First-principles data

W2Ta2GeSi7 [Imm2] was studied in DFT (PBE), where its density of states within about 0.4 eV of the Fermi level equals 0.266 states/eV per atom. Within HSE06@PBE, an ordered Sn0.5Ge0.5O2(001) slab [P2_1/c] (film 7.4 angstroms in thickness) is found to have an ionization potential of 8.66 eV. Within DFT (PBEsol), AlScIn4As4N2 [P3m1] is found to have an energy of formation of -0.20 eV per atom. Within DFT (PBEsol), Au substituting for Mn in ilmenite-type MnGeO3 [R-3] (1 in 8) is found to have a net spin moment of the cell of 4.095 μB and a largest spin moment on one atom of 4.372 μB. The O_N defect (site 1 of 4) in Mg2GeSiN4 [Pc] (1 of 16 replaced) was studied in DFT (LDA), where its substitution energy equals -0.86 eV. The (010) surface of cerussite (PbCO3) [Pnma] (7.7 Å film) was studied in DFT (PBEsol), where its surface energy equals 0.39 J/m². WTeO6 [R-3] was studied in HSEsol, where its calculated smallest direct gap equals 3.693 eV. The V_H[0] defect (next to 1 Ca, 1 H and 2 Mg) in Mg3CaH8 [Immm] (supercell size: 24 atoms) was studied in DFT (r2SCAN), where its net spin moment of the cell equals 0.999 μB and its largest spin moment on one atom equals 0.068 μB. The Sb_Si defect (site 1 of 2) in TiSiC2 [P3m1] (1 of 8 replaced) was studied in hybrid DFT (HSE06), where its calculated widest gap near the Fermi level equals 1.617 eV and its calculated gap between filled and empty levels equals 0.000 eV. Within DFT (PBE), the (0001) surface of Sc3Cd [P63/mmc] (7.8 Å film) is found to have a surface energy of 1.18 J/m². Within DFT (PBEsol), a CdAg(11-20) slab [P-6m2] (film 6.0 angstroms in thickness) (remark: doubtful) is found to have a density of states within about 0.2 eV of the Fermi level of 0.334 states/eV per atom. Within r2SCAN+D3(BJ), a two-dimensional (2D) nanosheet of 1T-TaS2 [P-3m1] (2-layer slab) is found to have a mean distance to the nearest neighbour of 2.466 Å, a height between the outermost atoms of 8.972 Å and a mean spacing of the layers of 5.934 Å. The (110) surface of stishovite (SiO2) [P42/mnm] (8.9 Å film) was studied in DFT (PBE), where its electron affinity equals 4.11 eV. Experimentally, SiO2 (amorphous) has an electron affinity of 0.9 eV (298 K). Within DFT (r2SCAN), C54 TiGe2 [Fddd] (remark: doubtful: it includes the strain energy of another functional's geometry) is found to have an energy of formation of -0.40 eV per atom. Within WC, a GaPt2Sb(100) slab [Pmn2_1] (film 3.8 angstroms in thickness) is found to have a work function of 4.38 eV. GeSb2SeTe3 [R3m] was studied in WC (remark: doubtful: the gap is so narrow that the bands may be inverted), where its hole mass (harmonic mean over directions) equals 3.660 m_e. MoTa2 [Fmmm] was studied in SCAN, where its density of states within about 0.2 eV of the Fermi level equals 0.879 states/eV per atom and its mean Fermi velocity equals 5.691 10⁵ m/s. Within HSE06+D3(BJ), Ba2AlTaO6 [Fm-3m] is found to have a calculated widest gap near the Fermi level of 5.206 eV and a calculated gap between filled and empty levels of 5.206 eV. Within MS2, the Ru_Ta[0] defect in Co2RuTa [P4/mmm] (vs. pure elements, 32 atoms/cell) (remark: doubtful: it includes the strain energy of another functional's geometry) is found to have a defect formation energy of 1.99 eV. Mg2PdAg [P4/mmm] was studied in vdW-DF2, where its density of states within about 0.4 eV of the Fermi level equals 0.338 states/eV per atom. B2NP [R3m] was studied in DFT (PBE), where its calculated band gap equals 0.26 eV. an orthorhombic Bi2Se3(100) slab (film 17.5 angstroms in thickness) was studied in PBE+D3(BJ), where its electron affinity equals 4.38 eV. Within DFT (PBEsol), NaCl-type LiBr is found to have a volume of 20.0 Å³ per atom. Experimentally, LiBr (Fm-3m) has a volume of 20.81 Å³/atom (diffraction). A sheet of HfSSe [P3m1] (4 layers) was studied in PBE+D3(BJ), where its mean distance to the nearest neighbour equals 2.585 Å, its height between the outermost atoms equals 20.85 Å and its mean spacing of the layers equals 5.935 Å.